Q: What does r²SCAN+D3 give for Ag₂WO₄ (Pnn2, No. 34)?
A: The cell volume per atom is 13 Å3/atom.

Task: estimate the r²SCAN0 result for L21 Ni₂TiGa.
Answer: lattice parameter along the a axis 5.805 Å
Experiment gives it a = 5.88 Å (diffraction).